First-principles data

formula  symmetry  system  theory  remark  result  experiment
HgPb2Sn  Cm, monoclinic  -  PW91  doubtful: it includes the strain energy of another functional's geometry  ΔE_mix vs. C2/m Pb3Sn and C2/m Hg3Sn -1.516 meV atom⁻¹  -
MoSi8TaTiV  Pmm2, orthorhombic  -  PET-MAD-S 1.6 (machine-learned potential)  -  shear modulus (VRH average) 72.07 GPa; aggregate Young's modulus Y (VRH) 186.5 GPa; maximum zone-centre phonon frequency ω_max of the modelled cell 465.3 cm⁻¹  -
Bi6SeTe5  P3m1, trigonal  neutral N_i, 36 atoms per supercell  PBE+D3(BJ)  -  calculated energy of the lowest unoccupied state relative to the highest occupied state 0.000 eV  -
1T-CrTe2  P-3m1  sheet, 4 layers  RPBE  -  DOS within ~0.2 eV of EF 0.523 states/eV per atom; spin polarisation near the Fermi level 48.51 %; largest atomic spin magnetic moment 2.604 μ_B  -
CGe5Si6  Pmm2, orthorhombic  In_Si (site 2 of 4), 1 out of 12  HSEsol  doubtful  net spin magnetic moment per cell 0.000 μ_B; largest atomic spin magnetic moment 0.000 μ_B  -
delafossite CuGaO2  R-3m  (11-20) surface, 4.5 Å film  r2SCAN+D4  -  ionization potential (IP) 4.71 eV  -
WTaTe4  P-6m2  neutral W vacancy, 24-atom cell  DFT-LDA  -  DOS within ~0.4 eV of EF 0.680 states/eV per atom  -
C2Hf3N (001)  Immm, orthorhombic  d_slab = 14.5 Å  SevenNet-0 (machine-learned potential)  -  surface energy per unit area 3.21 J/m^2  -
BaCuP  P63/mmc, hexagonal  S_P, 1 out of 8  DFT (PBEsol)  doubtful  DOS within ~0.4 eV of EF 0.260 states/eV per atom  -
AsGa2N  P-4m2, tetragonal  neutral Ga_As, 32-atom simulation cell, with respect to the elemental phases  PET-OMat-S+D3(BJ) (machine-learned potential)  -  defect formation energy 0.97 eV  -
MoS2Se2W  P-6m2, hexagonal  neutral V_Mo, 24-atom simulation cell, with respect to the elemental phases  rev-vdW-DF2  doubtful: it includes the strain energy of another functional's geometry  defect formation energy 6.59 eV  -
Pd  -  -  PW91  -  DOS within ~0.2 eV of EF 2.251 states/eV per atom; mean Fermi speed 2.743 10⁵ m/s  -
Cr2MnO4  I41/amd  Bi substituting for Mn, 1 in 4  LAK  -  net spin magnetic moment per cell 10 μ_B; largest atomic spin magnetic moment 4.373 μ_B  -
YRu3B2  P6/mmm  -  r2SCAN meta-GGA  -  V/N 13.1 A^3/atom  volume = 13.13 Å³/atom (diffraction)
FeI4Ni  -  Te_I (next to 3 Ni) in a sheet, 4.17% Te doping  DFT (PBEsol)  -  vertical height h between the lowest and highest atoms 3.868 Å; ⟨d⟩ from the doped site to its 3 NNs 2.548 Å; change in the in-plane area per atom -2.547 %  -
ordered MoS0.25Se1.75  P3m1, trigonal  neutral H_i, 36 atoms per supercell  r2SCAN+rVV10  -  maximum atomic displacement in the host lattice 0.051 Å  -
S4SnV  C2/m, monoclinic  2D slab, 2 ML  DFT-LDA  -  net spin moment 0.10 μB/atom  -
AlNbO4  Pbcn, orthorhombic  -  r2SCAN+rVV10  -  frequency of the lowest Γ-point optical mode (negative values denote imaginary frequencies) 95.68 cm⁻¹  -
Sb2SeTe2  Pm, monoclinic  2D slab, 1 layer thick  DFT-LDA  -  calculated band-gap energy 0.67 eV  bulk Sb2SeTe2 (alloy, R-3m): band gap = 0.24 eV (300 K, infrared transmission)
CaMgO2  P4/mmm, tetragonal  -  MACE-MPA-0 (machine-learned potential)  -  ΔE_mix vs. Fm-3m CaO and Fm-3m MgO 149.2 meV atom⁻¹  -
Br2Cs2I4Sn (101)  I4/mmm, tetragonal  d_slab = 6.8 Å  vdW-DF2  -  calculated band-gap energy 0.64 eV  Br2Cs2I4Sn (alloy, Fm-3m): optical gap = 1.4 eV (film, UV-vis-NIR absorption edge)
V2AlC MAX phase  P63/mmc  neutral C-on-Al antisite, 32-atom cell, from the pure elements  TPSS  doubtful: it includes the strain energy of another functional's geometry  defect formation energy 3.97 eV  -
PbSSeSn  R3m, rhombohedral  neutral V_S, 28-atom simulation cell, with respect to the elemental phases  DFT-LDA  doubtful: it includes the strain energy of another functional's geometry  defect formation energy 2.48 eV  -
zinc-blende GaP  F-43m  (110) surface, 3.9 Å film  HSE06@PBE  -  electron affinity χ 3.44 eV  electron affinity = 3.74 eV ((110) face, photoemission ionisation energy less the band gap)